Formula & Space group & System & Method & Remark & Result & measured \\
\hline
Sc$_{2}$GeHfO$_{7}$ & Cm & +2% biaxial strain in the (001) plane & r2SCAN & - & maximum first-shell Ge–neighbour separation r$_{max}$ 1.799 Å; out-of-plane strain normal to (001) -1.859 % & - \\
Li2TaNbO6 & Amm2 & - & SevenNet-0 (machine-learned potential) & without LO-TO splitting & ω$_{max}$(Γ) 863 cm⁻¹ & - \\
Cd$_{3}$HgSe$_{4}$ & R-3m & - & WC & doubtful & D(E) averaged from about 0.2 eV below to about 0.2 eV above E$_{F}$ 0.380 states/eV per atom & - \\
BaSrHf2O6 & #123 & biaxially strained by +2% in the (100) plane & PBEsol & doubtful & reciprocal of the direction-averaged inverse hole effective mass 1.229 mₑ; energy relative to the unstrained structure 12.70 meV per atom & - \\
delafossite CuInO$_{2}$ & R-3m & +1% biaxial strain in the (10-10) plane & PET-OMat-S (machine-learned potential) & - & energy relative to the unstrained structure 2.135 meV per atom; half-trace of the in-plane stress tensor (compression negative) 2.391 GPa & - \\
B20 NiSi & P2$_{1}$3 & - & PET-OMat-S (machine-learned potential) & - & cell volume per atom 11.4 A^3/atom & NiSi (Pnma): volume 12.10 Å³/atom (diffraction) \\
Hf$_{4}$VCN$_{4}$ & R3m & - & r2SCAN & - & D(E) averaged from about 0.2 eV below to about 0.2 eV above E$_{F}$ 0.422 states/eV per atom & - \\
tetragonal ZrOS & P4/nmm & +1% biaxial strain in the (001) plane & PBE & - & lowest ω$_{opt}$(Γ) (< 0 if imaginary) 158.0 cm⁻¹ & - \\
CoCrS2Br2 & - & sheet, +0.8% biaxial strain in its plane & PBEsol & - & net spin moment 0.50 μB per atom & - \\
Zr$_{3}$Nb$_{2}$C$_{5}$ & I4/mmm & at 20 GPa & PBEsol & - & D(E) averaged from about 0.2 eV below to about 0.2 eV above E$_{F}$ 0.287 states/eV per atom & - \\
LaScY2O6 & P3m1 & - & SevenNet-l3i5 (machine-learned potential) & - & formation energy -3.40 eV atom⁻¹ & - \\
corundum-type Mg$_{4}$Ta$_{2}$O$_{9}$ & - & - & r2SCAN & - & cell volume per atom 10.7 A^3/atom & volume 10.82 Å³/atom (diffraction) \\
cubic CaZrO$_{3}$ & - & on the lattice of SrZrO3 & PBE & doubtful & reciprocal of the direction-averaged inverse hole effective mass 1.335 mₑ & - \\
HfSiO$_{4}$ & P2$_{1}$/c & - & PBEsol & - & average electron effective mass 1.34 mₑ & - \\
In$_{3}$NSb$_{2}$ & Immm & at 1.5 GPa & PBE+D3(BJ) & - & D(E) averaged from about 0.2 eV below to about 0.2 eV above E$_{F}$ 0.330 states/eV per atom & - \\
zincblende AlP & F-43m & +0.8% biaxial strain in the (001) plane & LDA & - & reciprocal of the direction-averaged inverse hole effective mass 0.393 mₑ & - \\
wurtzite CdS & P63mc & - & HSE06@PBE & - & computed E$_{g}$ (direct) 2.112 eV & band gap 2.4 eV (bulk) \\
half-Heusler HfNiPb & - & - & PBE & - & Poisson's ratio from the Hill-averaged bulk and shear moduli 0.262; speed of sound (longitudinal, polycrystalline) 4.047 km/s; transverse elastic wave velocity in the polycrystal 2.299 km/s; Debye temperature Θ$_{D}$ from the average sound velocity 280.1 K & - \\
ScAl$_{2}$BN$_{4}$ & Pm & - & PBE & - & a-axis lattice constant 4.740 Å; lattice parameter b 3.086 Å; cell parameter along the c axis 5.563 Å; mass per unit volume 3.383 g/cm^3; average nearest-neighbor distance 1.773 Å; angle between the a and c axes of the conventional cell 90.01 deg & - \\
NbWS$_{3}$Se & P3m1 & - & r²SCAN+rVV10 & - & D(E) averaged from about 0.2 eV below to about 0.2 eV above E$_{F}$ 0.442 states/eV per atom & - \\
LiNiO$_{2}$ & P4/mmm & - & PBE & - & cell volume per atom 8.1 A^3/atom & - \\
Ge4S7Se & R3m & - & PBE & - & mass per unit volume 3.979 g/cm^3; average nearest-neighbor distance 2.447 Å; a-axis lattice constant 7.081 Å; cell parameter along the c axis 17.12 Å; mean bond length between the Ge site and its 6 nearest neighbours 2.459 Å & - \\
triclinic Mg$_{2}$B$_{2}$O$_{5}$ & - & - & PBEsol+D3(BJ) & - & computed bandgap energy 4.93 eV & - \\
TaS$_{2}$ & R-3m & -1.5% biaxial strain in the (0001) plane & PBE+D3(BJ) & - & out-of-plane strain normal to (0001) 0.562 % & - \\